Mo7O(P2O7)6 in Amm2
functional: r2SCAN+U
calculated E_gap: 0.51 eV

Ca2Zn3Ge in P6/mmm
functional: r²SCAN
calculated E_gap: 0.00 eV

Sr2ScF7 in P2_1/c
functional: r²SCAN
calculated E_gap: 7.18 eV

TaNCl2 in P2_1/m
functional: HSE06
calculated E_gap: 3.19 eV

CdZnS2 in P-4m2
functional: r2SCAN+rVV10
calculated E_gap: 1.91 eV

LiAlP2S6 in C2/c
functional: HSE06
calculated E_gap: 3.68 eV

Mn4CoNiGe4 in Pmn2_1
functional: r²SCAN
calculated E_gap: 0.00 eV

RbLuS2 in R-3m
functional: HSE06
calculated E_gap: 3.23 eV
measured: RbLuS2 (R-3m): band gap 4.0 eV (doped, band edge in photoluminescence excitation)

Mn4FeIr in Cmmm
functional: r²SCAN
calculated E_gap: 0.00 eV

Cs3HS2O8 in C2/m
functional: DD-r2SCANH with spin-orbit coupling
calculated E_gap: 9.85 eV

CsCdP in P2_13
functional: HSE06
calculated E_gap: 1.42 eV

MgZn2BeTe4 in P-42m
functional: HSEsol
calculated E_gap: 2.59 eV

Rb2AgInBr6 in I4/m
functional: HSE06
calculated E_gap: 1.81 eV

ordered Cs0.5Na0.5GaH4 in R-3
functional: r²SCAN
calculated E_gap: 5.55 eV

Mg(OH)2 in Fdd2
functional: vdW-DF-cx
calculated E_gap: 5.14 eV

Li4Ti3O8 in C2/m
functional: r2SCANh
calculated E_gap: 3.60 eV

VCr in Cmmm, treated as non-magnetic
functional: r²SCAN
calculated E_gap: 0.00 eV

CuFeS2 in P41212
functional: r²SCAN
calculated E_gap: 0.54 eV
measured: CuFeS2 (I-42d): band gap 0.53 eV

BaLaFe8 in P-3m1
functional: r²SCAN
calculated E_gap: 0.00 eV

KNO2 in Cm
functional: r2SCANh
calculated E_gap: 4.06 eV

CuZnBS3 in Cc
functional: r²SCAN
calculated E_gap: 2.10 eV

NaTl2InF6 in R3
functional: PBE0
calculated E_gap: 5.81 eV

La2AlGe2 in Immm
functional: PBEsol
calculated E_gap: 0.00 eV

KAg2BS3 in Pmmn
functional: r2SCAN+rVV10
calculated E_gap: 1.27 eV